Within MACE-MPA-0 (machine-learned potential), Fe2O3 (R-3c) is found to have a volume of 10.9 Å^3/atom. When Fe2O3 (C2/c) is measured, the volume is 10.07 Å³/atom (293 K, diffraction).

Within PW91, IrRuSi4 (R-3m) is found to have a near-Fermi-level density of states (DOS, window half-width ≈ 0.2 eV) of 0.542 states/eV per atom.

TaWCN (Pmn21) was studied in PET-MAD-S 1.6 (machine-learned potential), where its modulus of rigidity (Hill average) equals 193.7 GPa and its Young's modulus (Voigt–Reuss–Hill average) equals 475.3 GPa.

MoTiH (Amm2) ((001) biaxial strain, ε = -1.6%) was studied in PBEsol, where its computed E_gap equals 0.00 eV.

W2GaCuO8 (P2) ((100) biaxial strain, ε = -0.75%) was studied in PBEsol, where its computed E_gap equals 0.61 eV.

Within PBEsol, SnZrCo2H6 (Amm2) ((001) biaxial strain, ε = -1.6%) is found to have a volume of 8.3 Å^3/atom.

Within MACE-MPA-0 (machine-learned potential), ordered Hf0.2Zr0.8O2 (R-3m) is found to have a bulk modulus K of 234 GPa.

AlNbC2 (P63mc) was studied in PET-OMat-S (machine-learned potential), where its modulus of rigidity (Hill average) equals 60.30 GPa, its Young's modulus (Voigt–Reuss–Hill average) equals 159.8 GPa, its C11 equals 270.5 GPa, its C12 equals 138.6 GPa, its C13 equals 113.5 GPa and its C33 equals 161.5 GPa.

Within PBEsol, Sc3YP4 (R-3m) is found to have a near-Fermi-level density of states (DOS, window half-width ≈ 0.2 eV) of 0.132 states/eV per atom.

Within PBE, ordered Ge0.125Si0.875 (P-43m) (uniaxial strain ε = -2% along [111]) is found to have an a of 5.475 angstrom, a mass density of 2.724 g cm⁻³, a mean nearest-neighbour distance of 2.352 angstrom, a minimum distance from Ge to its nearest neighbors of 2.382 angstrom, a maximum first-shell Ge–neighbour separation r_max of 2.404 angstrom and a mean ε_trans of 0.353 %.

Mg5ZnO6 (C2/m) (+1% biaxial strain in the (001) plane) was studied in PBE, where its effective mass of electrons equals 0.32 m_0.

Within PBE, V2HfC3 (C2/m) is found to have a volume of 10.3 Å^3/atom.